Simulation summary

Calculations on ordered Sn0.5Ge0.5S2 (space group I-4, No. 82) with DFT-HSE06 yield an average volume per atom of 27.1 Å³ per atom.

Calculations on GaP2 (space group Pa-3, No. 205) (lattice parameters set to SiP2 values) with DFT-PBEsol (remark: doubtful) yield a density of states within about 0.4 eV of the Fermi energy of 0.423 states/eV per atom.

With RPA@r2SCAN, we obtain for IrGe (space group Pnma, No. 62) a formation enthalpy of -0.31 eV per atom. In experiments on it, the formation enthalpy is -66.2 kJ/mol (by direct synthesis calorimetry).

Calculations on Fe2Ni3 (space group I4/mmm, No. 139) with DFT-PBEsol yield a formation enthalpy of -0.05 eV per atom.

Calculations on ordered In0.25Al0.75P0.75Sb0.25 (space group P3m1, No. 156) with DFT-r2SCAN yield a lowest zone-centre optic mode frequency (negative when imaginary) of 51.25 cm^-1.

With MACE-MPA-0 (machine-learned potential), we obtain for Cu2SbTe (space group P-6m2, No. 187) (remark: without LO-TO splitting) a maximum zone-center phonon frequency (no LO-TO splitting) of 147 cm^-1.

With DFT-HSE06, we obtain for ZrNbGa2Sb2 (space group P4mm, No. 99) an average volume per atom of 20.3 Å³ per atom.

With DFT-r2SCAN, we obtain for Ag2SiTeO6 (space group R3, No. 146) an average volume per atom of 12.3 Å³ per atom.

Calculations on InB4NSb4 (space group R3m, No. 160) with DFT-HSE06 yield a formation enthalpy of 0.23 eV per atom.

With PET-OMat-S (machine-learned potential), we obtain for gamma′-Fe3PdN (remark: without LO-TO splitting) a maximum zone-center phonon frequency (no LO-TO splitting) of 567 cm^-1.

With r2SCAN+D4, we obtain for ordered Cs0.25K0.25Rb0.5NaTe (space group I4mm, No. 107) an ε_s of 7.9.

With DFT-r2SCAN, we obtain for ZrNbGe (space group I4/mmm, No. 139) a unit-cell parameter a of 3.869 angstrom, a lattice constant c of 14.94 angstrom, a mass density of 7.627 g/cc, a mean NN distance of 2.778 angstrom and a mean nearest-neighbour (NN) distance of germanium for a coordination number of 9 of 2.801 angstrom.

With DFT-r2SCAN, we obtain for TiW3 (space group P4/nmm, No. 129) an average volume per atom of 16.1 Å³ per atom.

Calculations on Si3GeSn2 (space group P3m1) with DFT-PBEsol yield a lowest zone-centre optic mode frequency (negative when imaginary) of 48.73 cm^-1.

With r2SCAN+SOC, we obtain for ScGe (space group P21/m, No. 11) an average volume per atom of 19.1 Å³ per atom.

With r2SCAN+SOC, we obtain for Ta2CSn (space group R-3m, No. 166) an average volume per atom of 15.8 Å³ per atom.

With DFT-r2SCAN, we obtain for TaPdCu4 (space group F-43m, No. 216) a mass density of 11.72 g/cc, a mean NN distance of 2.520 angstrom, a unit-cell parameter a of 6.746 angstrom and a Pd-site bond length averaged over the 16 nearest neighbours of 2.827 angstrom.

Calculations on ordered Sn0.6Ge0.2Si0.2 (space group R3m, No. 160) (+1.8% shear deformation between [1-100] and [0001]) with DFT-r2SCAN yield a mean NN distance of 2.603 angstrom, a shortest center-to-vertex distance in the Si coordination polyhedron of 2.405 angstrom and a longest Si bond length in the first coordination shell of 2.658 angstrom.

Calculations on LaCuOTe (space group P4/nmm) with LDA+U yield an average volume per atom of 19.2 Å³ per atom.

Calculations on LiCd2AlSe4 (space group I-4, No. 82) with SevenNet-l3i5 (machine-learned potential) yield an isotropic shear modulus μ (Hill approximation) of 14.35 GPa, a modulus of elasticity (Hill average) of 38.13 GPa, an elastic stiffness coefficient c11 of 48.96 GPa, an elastic stiffness coefficient c12 of 32.14 GPa, an elastic stiffness coefficient c13 of 30.50 GPa and an elastic stiffness coefficient c33 of 49.39 GPa.

With MEAM (force field), we obtain for Co5Ni (space group P4/mmm) an elastic stiffness coefficient c44 of 105.5 GPa, an isotropic Poisson ratio (VRH) of 0.306, a speed of sound (longitudinal, polycrystalline) of 5.963 km/s, an aggregate shear-wave velocity V_S of 3.151 km/s and a θ_D^el of 471.0 K.

Calculations on HfIrGa5 (space group P4/mmm, No. 123) with DFT-HSE06 yield an average volume per atom of 17.0 Å³ per atom.

Calculations on Y3InN (space group Pm-3m, No. 221) with DFT-r2SCAN yield a unit-cell parameter a of 4.810 angstrom, a mass density of 5.902 g/cc, a mean NN distance of 2.604 angstrom, a shortest center-to-vertex distance in the Y coordination polyhedron of 2.405 angstrom and a longest Y bond length in the first coordination shell of 2.405 angstrom.

With r2SCAN+D3(BJ), we obtain for LaCu2BiO2Se2 (space group P4mm, No. 99) (remark: doubtful) an ε_s of 41.5.